First-principles data

Task: estimate the rVV10 result for trigonal ordered GeS0.75Se0.75Te0.5 (space group P3m1).
Answer: heat of formation -0.1 eV atom⁻¹

Task: estimate the r²SCAN+SOC result for InAl2 (space group R-3m).
Answer: volume 23 Å³/atom

Q: What does r²SCAN+D4+SOC give for wurtzite InSb (space group P63mc) (-0.75% uniaxial strain along [0001])?
A: The volume is 35 Å³/atom.
Experimentally, unstrained InSb (F-43m) has a volume of 33.98 Å³/atom (diffraction).

Q: What does DFT-PBEsol give for tetragonal AlMn3V2 (space group P4/mmm)?
A: The net magnetization is 0.3 μ_B/atom.

Task: estimate the hybrid DFT (HSE06) result for Ru2NiCu (space group R-3m).
Answer: average DOS within approximately ±0.2 eV of the Fermi level 0.792 states/eV per atom and Fermi-surface average of vF 4.798 10⁵ m/s

Q: What does DFT-PBEsol give for 3C-silicon carbide?
A: The G_VRH is 187.2 GPa, the aggregate Young's modulus Y (VRH) is 437.9 GPa, the C11 is 389.4 GPa, the C12 is 137.0 GPa, the C44 is 243.8 GPa and the polycrystalline Poisson's ratio ν (Hill average) is 0.170.
When it is measured, the shear modulus is 186 GPa (β), the Young's modulus is 440 GPa (3C), the C11 is 395 GPa (3C, single crystal), the C12 is 142 GPa (zinc blende (3C, beta), quoted earlier experiment), the C44 is 256 GPa (β, single crystal, 298 K) and the Poisson's ratio is 0.17 (3C, 298 K, isotropic aggregate average from single-crystal elastic constants).

Task: estimate the DFT (r2SCAN) result for trigonal AuPdV2S4 (space group P-3m1) (remark: doubtful).
Answer: phonon resistivity ρph perpendicular to c at T = 300 K 82.98 μΩ-cm, phonon contribution to the c-axis resistivity at 300 K 245.0 μΩ-cm, electron-phonon mass enhancement parameter λ 0.343 and electronic mean free path at T = 300 K 3.652 nm

Task: estimate the DFT (r2SCAN) result for triclinic ZnTiO3 (zinc metatitanate) (space group P-1) ((001) in-plane biaxial strain of -1%) (remark: without LO-TO splitting).
Answer: highest-frequency Γ mode without LO–TO splitting 851 cm^-1

Q: What does DFT (r2SCAN) give for AlB2-type scandium diboride?
A: The volume is 10 Å³/atom.
Experiment gives it a volume of 10.08 Å³/atom (diffraction).

Q: What does DFT-PBEsol give for Sn3Ge (space group C2/m)?
A: The heat of formation is 0.1 eV atom⁻¹.

Q: What does r²SCAN+D3(BJ)-ATM give for γ-lithium metaborate?
A: The heat of formation is -2.6 eV atom⁻¹.
Experiment gives LiBO2 (P21/c) a formation enthalpy of -246.7 kcal/mol (298 K).

Q: What does PET-OMAD-S (machine-learned potential) give for In4AlSb5 (space group I-4m2)?
A: The G_VRH is 20.95 GPa, the aggregate Young's modulus Y (VRH) is 54.12 GPa, the C11 is 74.59 GPa, the C12 is 17.67 GPa, the C13 is 35.60 GPa and the C33 is 62.99 GPa.

Q: What does DFT (r2SCAN) give for cubic CdCu4Sc (space group F-43m) ((110) in-plane biaxial strain of -2.4%)?
A: The lowest optical-branch frequency at the BZ center (negative for an imaginary mode) is 111.2 cm^-1.

Task: estimate the DFT-PBEsol result for orthorhombic NiTiHfSi3 (space group Amm2).
Answer: heat of formation -0.6 eV atom⁻¹

Task: estimate the DFT-PBEsol result for tetragonal AgNb (space group P4/nmm).
Answer: heat of formation 0.1 eV atom⁻¹

Q: What does DFT (r2SCAN) give for orthorhombic Al2Ga2N3As (space group Cmm2)?
A: The density ρ is 4.811 g/cm^3, the mean distance to the closest neighbouring atom is 2.012 angstrom, the unit-cell edge length a is 6.674 angstrom, the b is 6.785 angstrom, the unit-cell edge length c is 4.731 angstrom and the average nearest-neighbor distance at the 4-coordinate As site is 2.263 angstrom.

Q: What does r²SCAN+D4 give for monoclinic Ca4O3F2 (space group C2/m)?
A: The electron effective mass m* is 0.56 m_e.

Q: What does DFT (r2SCAN) give for orthorhombic ZrSi2C3 (space group Imm2) (uniaxial strain ∥ [010]: -1.5%)?
A: The volume is 12 Å³/atom.

Q: What does DFT (r2SCAN) give for orthorhombic CuIrLaCa (space group Amm2)?
A: The unit-cell edge length a is 4.120 angstrom, the b is 4.091 angstrom, the unit-cell edge length c is 11.16 angstrom, the density ρ is 7.673 g/cm^3 and the mean distance to the closest neighbouring atom is 2.795 angstrom.

Task: estimate the hybrid DFT (HSE06) result for MgHg2Zn3O6 (space group P3m1).
Answer: calculated band gap 0.8 eV

Task: estimate the SCAN result for tetragonal CaCu2SiSe4 (space group I-42m).
Answer: calculated band gap 1.4 eV

Task: estimate the SCAN+rVV10 result for In4Al3Sb6As (space group R3m).
Answer: heat of formation -0.2 eV atom⁻¹

Task: estimate the DFT (r2SCAN) result for KLi2BiS4 (space group I-42m).
Answer: lowest optical-branch frequency at the BZ center (negative for an imaginary mode) 86.56 cm^-1, relative permittivity εr (electronic contribution, averaged over directions) 5.034 and static refractive index n(0) averaged over directions 2.244

Q: What does DFT (r2SCAN) give for monoclinic ordered Mg2Ta0.5Nb0.5N3 (space group Cm) (at a pressure of 2.5 GPa)?
A: The lowest optical-branch frequency at the BZ center (negative for an imaginary mode) is 114.3 cm^-1, the relative permittivity εr (electronic contribution, averaged over directions) is 5.857 and the static refractive index n(0) averaged over directions is 2.420.

Q: What does DFT (LDA) give for 10H-ZnS (space group P63mc) (-0.8% biaxial strain in the (0001) plane)?
A: The calculated minimum vertical band gap is 2.088 eV.
As measured, unstrained ZnS (β, F-43m) has a band gap of 3.66 eV.

Task: estimate the hybrid DFT (HSE06) result for Hf3Sn (space group Pm-3n) (on the lattice of Nb3Sn).
Answer: average DOS within approximately ±0.2 eV of the Fermi level 0.824 states/eV per atom

Task: estimate the N12 result for tetragonal ZnCuYLa (space group P4mm) (lattice fixed to that of LaYAuZn).
Answer: calculated band gap 0.0 eV

Q: What does DFT-PBEsol give for B3N2P (space group I-4m2)?
A: The heat of formation is -0.6 eV atom⁻¹.

Q: What does DD-r²SCANH+SOC give for Ba4Sn3O10 (space group I4/mmm)?
A: The calculated minimum vertical band gap is 4.452 eV.

Q: What does DFT (LDA) give for tetragonal Fe3MoSi2 (space group P4/mmm) (uniaxial strain ∥ [001]: +0.8%)?
A: The average DOS within approximately ±0.2 eV of the Fermi level is 0.579 states/eV per atom, the E_strain is 0.726 meV atom⁻¹ and the longitudinal stress in uniaxial tension (+) or compression (−) is 2.533 GPa.

Task: estimate the DD-RSH-CAM result for Ruddlesden-Popper barium orthostannate.
Answer: calculated minimum vertical band gap 6.077 eV

Q: What does DFT-PBEsol give for tetragonal SnIn2Se (space group I-42d)?
A: The B0 is 40 GPa.